Mg4Li4Ge3Se12 [Pc, monoclinic]
functional: r2SCAN
average volume per atom: 25 Å³/atom

Ga12Ir12Ge16H [R-3m, rhombohedral], without spin polarization
functional: r2SCAN
average volume per atom: 16 Å³/atom

Al2CoO4 spinel
functional: HSE06
average volume per atom: 9 Å³/atom

Be3NiCo2 [P-3m1, trigonal]
functional: r2SCAN
average volume per atom: 9 Å³/atom

ordered Hf0.25Ti0.75O2 [P-1, triclinic]
functional: r2SCAN+rVV10
average volume per atom: 12 Å³/atom

Yb7K2 [P-3m1, trigonal]
functional: r2SCAN+rVV10
average volume per atom: 40 Å³/atom

ordered Ga0.5Al0.5Te [P6_3mc, hexagonal]
functional: HSE06+D3
average volume per atom: 29 Å³/atom

Th2YGeSi4 [Cmcm, orthorhombic]
functional: HSE06
average volume per atom: 21 Å³/atom

Ga2Mg4La8Ge2O23 [P1, triclinic]
functional: r2SCAN+U
average volume per atom: 12 Å³/atom

monazite-type LaAsO4
functional: HSE06
average volume per atom: 14 Å³/atom

Pd8Fe3 [C2/m, monoclinic]
functional: r2SCAN
average volume per atom: 14 Å³/atom

Sc2Co2O7 [Fd-3m, cubic]
functional: r2SCAN
average volume per atom: 10 Å³/atom

SnIn10CdTe12Se6 [P1, triclinic]
functional: r2SCAN+rVV10
average volume per atom: 34 Å³/atom

KSrAuTe [P4/mmm]
functional: r2SCAN+rVV10
average volume per atom: 36 Å³/atom

Y2Ca3Si3O12 [Ia-3d, cubic]
functional: r2SCAN
average volume per atom: 12 Å³/atom

GaLaSe3 [Pnma, orthorhombic]
functional: r2SCAN
average volume per atom: 23 Å³/atom

Zn3Pd [I4/mmm, tetragonal]
functional: r2SCAN
average volume per atom: 14 Å³/atom

PtCs2 [P6_3/mmc, hexagonal]
functional: r2SCAN+rVV10
average volume per atom: 36 Å³/atom

Hf2SrN3 [P-3m1, trigonal]
functional: r2SCAN
average volume per atom: 13 Å³/atom

Sn7Zr24TeO64 [P-43m, cubic]
functional: r2SCAN
average volume per atom: 11 Å³/atom

HfMo6S14I4Br2Cl6 [C2/m]
functional: r2SCAN+D4
average volume per atom: 28 Å³/atom

ordered ReSe1.5S0.5 [P-1, triclinic]
functional: HSE06
average volume per atom: 23 Å³/atom

Ag3Ge5As4P2 [I-42m, tetragonal]
functional: r2SCAN
average volume per atom: 21 Å³/atom

BaPdSe [Cmcm]
functional: r2SCANh
average volume per atom: 28 Å³/atom

CoLiO2 [Fd-3m, cubic]
functional: r2SCAN
average volume per atom: 8 Å³/atom
observed: CoLiO2 (R-3m): volume = 8.04 Å³/atom (298 K, diffraction)

NiSeO4 [Cmcm, orthorhombic]
functional: r2SCAN+U
average volume per atom: 12 Å³/atom
observed: volume = 11.58 Å³/atom (diffraction)

Sr5MgAl2(BO3)6 [R-3]
functional: r2SCAN
average volume per atom: 11 Å³/atom

GaCo4 [P-1, triclinic]
functional: r2SCAN
average volume per atom: 11 Å³/atom

ordered Cd0.25Zn0.75Te [I-42m, tetragonal]
functional: r2SCAN+rVV10
average volume per atom: 30 Å³/atom

KCuTe [P63/mmc]
functional: r2SCAN+rVV10
average volume per atom: 28 Å³/atom
observed: volume = 28.57 Å³/atom (diffraction)

Ca7SnNb8F48 [P1]
functional: r2SCAN
average volume per atom: 18 Å³/atom

BePd6La2 [Fm-3m, cubic]
functional: r2SCAN
average volume per atom: 18 Å³/atom